DFT results

Task: estimate the SevenNet-l3i5+D3(BJ) (machine-learned potential) result for NbAs$_{2}$ (space group C2/m, no. 12) (-3% biaxial strain in the (100) plane).
Answer: average volume per atom 17.2 Å³/atom
When unstrained NbAs2 (C2/m) is measured, the volume is 18.01 Å³/atom (295 K, diffraction).

Task: estimate the r2SCAN result for CsY5S8 (space group C2/m) (-1.2% biaxial strain in the (001) plane).
Answer: cell parameter a 20.15 Å, length of lattice vector b 3.952 Å, lattice parameter c 9.801 Å, mass per unit volume 3.656 g cm⁻³, ⟨d$_{NN}$⟩ 2.746 Å and distance from cesium to the closest atom in its first coordination shell 3.694 Å